Calculated properties

monoclinic C22H18B2 (P21/c) by rVV10 → V/N 9.0 Å3/atom; vs measured: volume = 9.31 Å³/atom (108 K, diffraction)
orthorhombic C2H2N2O (Pnma), P = 3 GPa by r2SCAN+D3(BJ) → calculated lowest direct band-gap energy E_dir 4.129 eV
orthorhombic Cr6FeNi5 (Immm) by PBEsol → V/N 11.3 Å3/atom
rhombohedral AgSmSe2 (R-3m), with the lattice vectors of NaSmSe2 by PBEsol → mean nearest-neighbour (NN) spacing 2.959 angstrom, average Ag-site bond length (6 nearest neighbors) 2.953 angstrom
cubic TiMn4Al (F-43m), (111) biaxial strain, ε = -4.5% by SG4 → V/N 11.4 Å3/atom
monoclinic Y5InN6 (P2/m) by PET-MAD-S 1.6 (machine-learned potential) (remark: without LO-TO splitting) → maximum zone-center phonon frequency (no LO-TO splitting) 575 cm-1
HfNb2N (P4/nmm) by HSE12s+SOC → V/N 15.0 Å3/atom
magnetite (ferrosoferric oxide), [110] axis strained uniaxially by +2% by PBEsol → electronic DOS in a window of about ±0.4 eV centered on the Fermi energy 0.509 states/eV per atom, spin polarisation near the Fermi level -67.92 %, highest spin moment of any atom 3.509 μ_B, E_strained − E_unstrained 1.914 meV/atom, uniaxial tensile stress (negative in compression) 3.138 GPa; vs measured: unstrained Fe3O4 (Fd-3m): ordered moment = 3.82 μB (for Fe, A site, polarized neutron diffraction)
cubic FeZn7 (Fm-3m) by PBEsol → electronic DOS in a window of about ±0.2 eV centered on the Fermi energy 0.336 states/eV per atom, spin polarisation near the Fermi level -26.13 %, highest spin moment of any atom 1.976 μ_B
NiAs-type baria (P63/mmc), (11-20) biaxial strain, ε = -2.4% by TASK → median of the energy distribution of optical transitions 9.796 eV
rock-salt strontium monoxide, +3% biaxial (110) strain at constant perpendicular cell length by TASK (remark: doubtful) → electron effective mass m* 0.55 m₀; vs measured: unstrained SrO (Fm-3m): electron mass = 0.77 m_e (polaron, Hall mobility)
tetragonal carbon bisulfide (CS2) (P42/mnm), P = 1.5 GPa by r2SCAN+rVV10 → change in cell volume -13.81 %
orthorhombic TcPt3O6 (Cmmm), (010) biaxial strain, ε = -1.5% by r2SCAN+SOC → electronic DOS in a window of about ±0.2 eV centered on the Fermi energy 0.375 states/eV per atom, E_strained − E_unstrained 6.164 meV/atom, avg. in-plane stress (+ = tension) -5.707 GPa
CdMg7S6Se2 (P3m1), +3% biaxial strain in the (0001) plane by HSE06 → calculated band gap 3.38 eV
KRhAu3C6N6 (P312) by r2SCAN → magnetic moment 0.06 μ_B/atom
monoclinic C5H4F2OS2 (C2/c), +1.5% biaxial (100) strain at constant perpendicular cell length by r2SCAN+D3(BJ) (remark: doubtful) → hole effective mass (harmonic mean over directions) 3.910 m₀
tetragonal Sr4MgS5 (I4/mmm) by HSE06 → a-axis lattice constant 4.202 angstrom, c lattice constant 29.23 angstrom, crystallographic density Dx 3.442 g/cm³, mean nearest-neighbour (NN) spacing 2.825 angstrom
CuSO4 (C2/c) by PBEsol → formation enthalpy -1.16 eV per atom; vs measured: CuSO4 (orthorhombic, Pnma): formation enthalpy = -769.9 kJ/mol (298 K)
Ti4CdAg (Pmmn) by HSE06 → θD from elastic constants 349.6 K
monoclinic ordered CdAl1.5Ga0.5S4 (C2) by PBEsol → electron effective mass m* 0.25 m₀
trigonal Ga6TeSe2S3 (P3m1), +1.5% uniaxial deformation along [1-100], cell otherwise fixed by r2SCAN+D3(BJ) → E_strained − E_unstrained 1.597 meV/atom, uniaxial tensile stress (negative in compression) 1.615 GPa
Hf2Nb2WC5 (R3m), -0.8% biaxial strain in the (0001) plane by MACE-MPA-0 (machine-learned potential) → V/N 11.5 Å3/atom
tetragonal xenon(II) bromide (XeBr2) (I4/mmm) by HSE06+D3 → V/N 54.1 Å3/atom
orthorhombic phosphorus(III) fluoride (PF3) (Ama2), +1.5% biaxial (100) strain at constant perpendicular cell length by HSE06+D3 → calculated band gap 7.30 eV